First-principles data

PET-MAD-S 1.6 (machine-learned potential) predicts that Ta2VC3 (space group No. 139) has an atomic volume of 10.5 A^3/atom. MACE-MPA-0 (machine-learned potential) predicts that ordered Sc0.5In0.5N (space group No. 166) has an atomic volume of 12.2 A^3/atom. MACE-MPA-0+D3(BJ) (machine-learned potential) gives ZnSiN2 (space group No. 156) an atomic volume of 10.6 A^3/atom. DFT-r2SCAN predicts that Mg3Al2N4 (space group No. 15) has an atomic volume of 10.7 A^3/atom. MACE-MPA-0 (machine-learned potential) predicts that ordered CdSe0.5Te0.5 (space group No. 160) has an atomic volume of 33.4 A^3/atom. SCAN gives MgAgAs-type ScAuSn an atomic volume of 22.0 A^3/atom. In the lab, ScAuSn (F-43m) shows a volume of 22.04 Å³/atom (diffraction). DFT-PBE predicts that ordered PdTe1.25S0.75 (space group No. 146) has an atomic volume of 22.4 A^3/atom. PBE+D3(BJ) predicts that Cs4Ag3AuO4 (space group No. 42) has an atomic volume of 27.0 A^3/atom.